Computed values

Y₂Ni₂Sn (space group Immm), r2SCAN-relaxed structure, a < b < c
functional: PBEsol
ballistic conductance per unit area across the (001) plane: 0.506 ×10¹⁵ S/m²
ballistic conductance per unit area across the (100) plane: 0.520 ×10¹⁵ S/m²
ballistic conductance per unit area across the (010) plane: 0.436 ×10¹⁵ S/m²
ballistic conductance per unit area across the (110) plane: 0.494 ×10¹⁵ S/m²
ballistic conductance per unit area across the (101) plane: 0.530 ×10¹⁵ S/m²
ballistic conductance per unit area across the (011) plane: 0.459 ×10¹⁵ S/m²

a-InGaZnO (In:Ga:Zn = 2:1:1), Ga atom (with a share of the trapped electrons; neighbours O at 1.82, 1.85 and 1.89 Å; nearest metal In at 2.89 Å; 1.63 Å from the defect) at an O vacancy (charge 0; the missing O was bonded to 2 In and 1 Ga; nearest metals Ga at 1.6 Å, In at 1.7 Å, In at 2.2 Å, Zn at 3.8 Å and In at 3.9 Å)
functional: HSE06 on r²SCAN geometries
remark: such values missed their lab check; a learned potential made the glass
⁷¹Ga quadrupolar coupling constant C_Q: 17.0 MHz
EFG asymmetry parameter η: 0.67

(Zn, Hf)-codoped GaN in the rocksalt structure (16.7% and 16.7% of cation sites, respectively), zero stress, one Ga₃₂Zn₈Hf₈N₄₈ special quasirandom structure (SQS)
functional: LDA
remark: the same calculation in HSE06 missed its lab check
calculated bandgap (counting any defect levels): 1.27 eV

anion-substituted WZ GaN ([P] = 4.17% of anions), Ga₄₈P₂N₄₆ periodic cell, no epitaxial constraint, relaxed lattice
functional: r²SCAN+rVV10
remark: not checked against measurements
κ⊥ (static, perpendicular to c, fixed strain): 9.87
static dielectric constant along c at fixed strain: 11.01

PtSi (space group Pnma), free-standing 0.9 nm thick (010) film, 5 atomic layers
functional: PBEsol on rescaled r²SCAN geometries
Fermi-level DOS per atom: 0.294 states/(eV atom)

the aqueous cleavage of the In-O bond of In(OH)2(H2O)-OIn(OH)2(H2O) (a cluster model of In2O3) by H2SO4, 3 further explicit waters, etchant at 1 mol/L, its parts already together, a path on which the metal first binds the new group
functional: PBE0-D3(BJ)/SMD//B3LYP-D4
remark: this method missed its lab check; the metal has fewer neighbors than in many solids, so may react far more easily than its film; the metal may hold too few waters; ωB97M-V's barriers on metals are below measured ones; forms with a further bridge, which can be much lower, were left out
ΔG‡(25 °C, largest rise from reactants or any earlier minimum): 49.6 kJ mol⁻¹
log10 of the Eyring rate constant per bond (s⁻¹) at 25 °C and 1 M preassociated etchant: 4.1

adsorbed CF₂ on bare Co(0001), coverage 1.19 per nm², reacted: split into CF (on Co) and F (on Co), 1 C-F bond opened
functional: r²SCAN+rVV10
remark: this method missed its lab check; other products may be lower
adsorption energy with surface reaction, referenced to the gas-phase molecule (exothermic negative): -3.82 eV

wz-AlN with a cation-site Sc concentration of 16.7%, fully relaxed, one Al₄₀Sc₈N₄₈ SQS, uniform switching through the layered hexagonal (P6_3/mmc) structure
functional: r2SCAN
remark: the same calculation in r2SCAN+rVV10 missed its lab check; real films switch at far lower fields
intrinsic coercive field from the maximum slope of the switching path, forward: 22.3 MV/cm
theoretical intrinsic coercivity from the steepest slope of the polarization-reversal path, backward: 22.4 MV/cm

SiH2(NEt2)2 adsorbed on dried amorphous SiO2, with strained, exposed Si and 1.4 free OH per nm², coverage 0.69 per nm², reacted: split into SiC4H12N (on O) and C4H10N (on Si), 1 Si-N bond opened
functional: HSE06-D3//r²SCAN+rVV10
remark: the same calculation in r2SCAN+rVV10 missed its lab check; one small patch, and a learned potential made the glass; the surface is metastable, as it has a lower form; other products may be lower
adsorption energy with surface reaction, referenced to the gas-phase molecule (exothermic negative): -4.01 eV

NiAl (space group Pm3̄m), O interstitial migration
functional: RPBE + harmonic transition-state theory on rescaled r²SCAN geometries and vibrations
remark: not checked against measurements; rough, as the barrier is comparable to kT; most of the impurity would be trapped at vacancies, so a measured diffusivity would be lower
log₁₀[D(100 °C)/(m² s⁻¹)]: -8.8
log₁₀[D(400 °C)/(m² s⁻¹)]: -8.5
log₁₀[D(800 °C)/(m² s⁻¹)]: -8.4
diffusion activation energy Q (from the slope of the Arrhenius plot at 400 °C): 0.05 eV
log10 D0 (D0 in m²/s, T = 400 °C): -8.1

am-In₂O₃, O atom (bonded to 3 In; 3.13 Å from the defect) at interstitial H (charge -1; as a hydroxyl; nearest metals In at 2.3 Å, In at 2.6 Å, In at 2.7 Å, In at 2.8 Å and In at 3.0 Å)
functional: LAK on r²SCAN geometries
remark: such values missed their lab check; a learned potential made the glass; it may ionize in a larger cell; metals trap two of the electrons, and in HSE06 such forms are almost never as stable as charge +1; includes a lasting rearrangement of the glass
¹⁷O quadrupole coupling C_Q (eQV_zz/h): 4.35 MHz

a-In-Ga-O (cation ratio In:Ga = 3:1), O atom (bonded to 4 In at 2.13 to 2.32 Å), pristine, quenched model 1
functional: HSE06 on r²SCAN geometries
remark: such values missed their lab check; a learned potential made the glass
¹⁷O quadrupole coupling C_Q (eQV_zz/h): -2.12 MHz

Pt_2 on TiN(111) whose next N layer is fully replaced by F, putative ground state, reactive adsorption included
functional: PBEsol
remark: the same calculation in r2SCAN+rVV10 missed its lab check; may include a change of the surface itself; it reacts with the surface, and a lower structure may well be missing; an idealized termination
−E_form per atom of the adsorbed cluster, relative to isolated adatoms (positive = stable): 0.74 eV
energy per atom above the bulk-metal reference: 1.91 eV

polar orthorhombic (Pca21) ZrO₂ with Te on 6.25% of the cation sites, stress-free, single Zr₃₀Te₂O₆₄ special quasirandom structure, lowest-barrier path found without constraints for polarization reversal in 32 formula units
functional: r²SCAN+rVV10
transition-state cell volume normalised by the number of cation sites: 34.04 Å3
calculated bandgap (at the transition state): 3.57 eV

the aqueous equilibrium [Ru(H2O)6]³⁺ + HPO4²⁻ ⇌ [Ru(HPO4)(H2O)5]⁺ + H2O, ligand, in any protonation state: phosphate
functional: r²SCAN-D4/SMD//B3LYP-D4 with no outer waters
remark: the same calculation in ωB97M-V/SMD missed its lab check; the method's mean absolute error on like measurements is 8.8 log units
log stability constant (log₁₀ K) at 25 °C: 29.4

anion-substituted WZ Al₀.₇₅Sc₀.₂₅N ([As] = 2.08% of anions), zero stress, one Al₃₆Sc₁₂N₄₇As special quasirandom structure (SQS)
functional: LDA
κ⊥ (static, perpendicular to c, fixed strain): 9.70
static dielectric constant along c at fixed strain: 13.12

aqueous cleavage of the Si-O bond of Si(OH)-O at a corner of the cube Si8O12, whose other corners bear H (a cluster model of SiO2) by water, pure water, 3 explicit water molecules added, via the associative pathway
functional: B3LYP-D4/C-PCM
remark: this method missed its lab check
free energy difference at 25 °C between the two points that fix the ωB97M-V barrier (upper minus lower): 97.5 kJ mol⁻¹

gaseous Rh(CO)(CNMe), name: carbonyl(methyl isocyanide)rhodium
functional: ωB97M-V//ωB97X-D3(BJ)
remark: not checked against measurements
VIE: 6.83 eV

PtBi₂ (space group P31m)
functional: r2SCAN
remark: without dispersion, so weakly bound layers or chains may lie too far apart
a: 6.641 angstrom
cell length c: 6.309 angstrom
experiment: a = 6.571, c = 6.171 Å (trigonal layered, noncentrosymmetric P31m, single crystal, single-crystal X-ray diffraction)

fourth transition state in the aqueous cleavage of the B-O bond of B(OH)2-OB(OH)2 (a cluster model of B2O3) by water, 3 further explicit waters, in pure water, associative path; at this point: B-O breaks
functional: ωB97M-V/SMD//B3LYP-D4
Wiberg bond index of the B–O bond to the leaving group: 0.40
q_IAO(central B): 0.93 e
intrinsic atomic orbital (IAO) charge of the departing oxygen: -0.67 e

an isolated pair of neutral Ne and Zn atoms, lowest electronic state found, classical scattering by the repulsive part of the potential, Zn striking Ne at rest, by laboratory energy
functional: scalar-relativistic r²SCAN
remark: not checked against measurements
nuclear stopping power per unit atomic number density at 424 eV: 408 eV Å²
nuclear stopping power per unit atomic number density at 1272 eV: 706 eV Å²
nuclear stopping power per unit atomic number density at 4240 eV: 1100 eV Å²
nuclear stopping power per unit atomic number density at 12720 eV: 1510 eV Å²

second transition state in the aqueous cleavage of the Si-O bond of Si(OH)2-O in the ring Si(OH)2O(SiH2O) (a cluster model of strained SiO2) by HF2⁻, 3 further explicit waters, etchant at 1 mol/L, associative path; at this point: Si-O breaks and H transfer
functional: B3LYP-D4/C-PCM
d(Si–O) for the bond to the leaving group: 2.073 angstrom
unsigned wavenumber of the imaginary mode: 88 cm⁻¹

gaseous VI, name: vanadium monoiodide
functional: PBE0-D3(BJ)//ωB97X-D3(BJ)
remark: not checked against measurements
adiabatic ionization energy: 7.27 eV

Hf₀.₅Zr₀.₅O₂ with the monoclinic P21/c structure, Sr acceptors on 3.12% of the cation sublattice, O-site vacancies (1.56%) providing charge compensation, epitaxially strained to the (001) plane of the polar phase at +1% biaxial strain, in its own lowest-energy orientation, single Zr₁₆Hf₁₅SrO₆₃ SQS
functional: r²SCAN+rVV10
average AIM (Bader) charge of Sr: 1.59 e
average AIM (Bader) charge of Hf: 2.72 e
average AIM (Bader) charge of Zr: 2.68 e
average AIM (Bader) charge of O: -1.35 e

tetragonal PbTiO₃, Ta substituting for Pb, chemical potentials referenced to the elemental phases
functional: r²SCAN with HSE06 band edges
remark: not checked against measurements
defect formation energy at mid-gap: -3.08 eV
favoured charge state with the Fermi energy at the middle of the band gap: 3 e

MoSi₂(101̄1) surface reaction PH₂* → PH* + H* (hexagonal crystal structure, Si-terminated slab)
functional: rev-vdW-DF2
remark: this method missed its lab check; the surface itself rearranges; the saddle is mainly another motion than the bond's breaking
activation energy (Ea) relative to the adsorbed reactant state: 0.77 eV

an isolated pair of neutral Mg and Ga atoms, lowest electronic state found, relative to the separate atoms
functional: scalar-relativistic MP2
remark: not checked against measurements
energy relative to the separated atoms at R = 0.2 Å: 7114.7 eV
energy relative to the separated atoms at R = 0.25 Å: 4520.9 eV
energy relative to the separated atoms at R = 0.3 Å: 2957.6 eV
energy relative to the separated atoms at R = 0.35 Å: 2005.2 eV
energy relative to the separated atoms at R = 0.4 Å: 1401.3 eV
energy relative to the separated atoms at R = 0.45 Å: 1006.6 eV

Sc-doped wurtzite GaN with Sc on 25% of cation sites, confined to alternate (0001) planes, stress-free conditions, Ga₃₆Sc₁₂N₄₈ computational cell, concerted polarization reversal of the whole cell via the layered hexagonal geometry
functional: r2SCAN
remark: not checked against measurements
ferroelectric switching energy barrier: 295.6 meV per formula unit
ΔE between final and initial polarization states, E_final − E_initial, with dopants kept on their original sites: 0.1 meV per formula unit

Si₂H₆(ads) → SiH₃SiH₂(ads) + H(ads) on the Cu(111) surface
functional: harmonic transition-state theory on RPBE//rev-vdW-DF2
remark: it probably has a faster way to split
log₁₀(k_−1/s⁻¹), reverse step, per site with θ = 1 for each reacting adsorbate, T = 300 °C: 11.8
log10 of the probability of reaction per surface impingement from the gas at 300 °C: -4.8

outward diffusion of O at the Al-terminated Al3Ti(110) surface, 1.4 O atoms/nm², from its most stable site up to 2.15 Å deep to that on the surface
functional: rev-vdW-DF2
remark: not checked against measurements
overall activation energy (no ZPE): 0.33 eV
ΔE_ZPE (transition state minus initial state): -0.01 eV
preexponential factor A at 300 °C: 4.9e+12 s⁻¹

gas-phase electron-impact dissociative ionization CH₂I₂ + e⁻ → H⁺ + CHI₂ + 2e⁻
functional: B2GP-PLYP-D3(BJ)//ωB97X-D3(BJ)
remark: this method's mean absolute error is over its lab check's limit
thermodynamic threshold (T = 0 K): 17.59 eV

gas-phase dissociative ionization e⁻ + AsH2(NMe2) → AsH(NMe2) + H⁺ + 2 e⁻
functional: PBE0-D3(BJ)//ωB97X-D3(BJ)
remark: not checked against measurements
thermodynamic threshold (T = 0 K): 16.37 eV